Calculated properties

Calculations on PbBF4I in F-43m, no. 216 with PBE (remark: without LO-TO splitting) yield a highest optical phonon frequency at Γ of 988 cm-1. Calculations on α-quartz GeO2 in P3221 with PBE yield an electron effective mass m* of 0.41 m0. Calculations on CdTe in Fm-3m (on the lattice of MnTe) with PET-OMat-S (machine-learned potential) (remark: without LO-TO splitting) yield a highest optical phonon frequency at Γ of 135 cm-1. Experiment gives unstrained CdTe (F-43m) a highest zone-centre phonon of 141 cm⁻¹ (Raman scattering). Calculations on B2 LaMg in Pm-3m, no. 221 (biaxially strained by -0.5% in the (110) plane) with PET-OMAD-S (machine-learned potential) (remark: without LO-TO splitting) yield a highest optical phonon frequency at Γ of 196 cm-1. Calculations on a free-standing 2D crystal of PbSe (lead selenide) (in the SnSe lattice) with RPBE yield an E_vac − E_VBM of 4.34 eV. With PBEsol, we obtain for Al3Ga3N4As2 in Amm2 an average DOS within approximately ±0.4 eV of the Fermi level of 0.220 states/eV per atom. With PBE, we obtain for MoCrSb4 (molybdenum chromium antimonide) in P2, no. 3 (biaxially strained by -3% in the (010) plane) a longest center-to-vertex distance in the Cr coordination polyhedron of 2.683 Å and a strain along the (010) plane normal of 2.637 %. Calculations on HfSi5N8 in I-4, no. 82 with PET-OMat-S (machine-learned potential) (remark: without LO-TO splitting) yield a highest optical phonon frequency at Γ of 934 cm-1. Calculations on CuBiNH in R3m, no. 160 with rev-vdW-DF2 yield a lattice parameter along the a axis of 3.239 Å, a lattice parameter c of 18.24 Å, a density ρ of 8.642 g/cm^3 and an average nearest-neighbor distance ⟨dNN⟩ of 2.109 Å. Calculations on Ag3GaO3 (silver gallium oxide) in R32, no. 155 with MACE-MPA-0 (machine-learned potential) yield a formation enthalpy of -0.55 eV per atom. Calculations on ordered Mg0.5Cd0.5S0.5Se0.5 in P3m1, no. 156 (uniaxial strain ε = +2.4% along [11-20]) with PET-OMAD-S (machine-learned potential) yield a volume per atom of 25.5 Å^3/atom. With LAK, we obtain for zinc-blende AlAs in F-43m (-2% biaxial strain in the (001) plane) a volume per atom of 23.0 Å^3/atom. Experimentally, unstrained AlAs (F-43m) has a volume of 22.67 Å³/atom (diffraction). With optB88-vdW, we obtain for B6N5P in R32, no. 155 (pressurized to 4 GPa) a calculated minimum direct band gap of 1.865 eV. With LDA, we obtain for HFeO2 in P-1, no. 2 (pressurized to 6 GPa) a maximum atom-resolved spin moment of 3.702 Bohr magnetons. As measured, HFeO2 (Pnma) at ambient pressure has an ordered moment of 3.64 μB (for Fe, 64.8 K, neutron powder diffraction). With r²SCAN+rVV10, we obtain for Y2Bi2SbCl in P3m1, no. 156 an average DOS within approximately ±0.4 eV of the Fermi level of 0.672 states/eV per atom. With PET-OMat-S (machine-learned potential), we obtain for ordered Ge2.5Sn0.5N4 in I-4, no. 82 a bulk modulus of 164 GPa.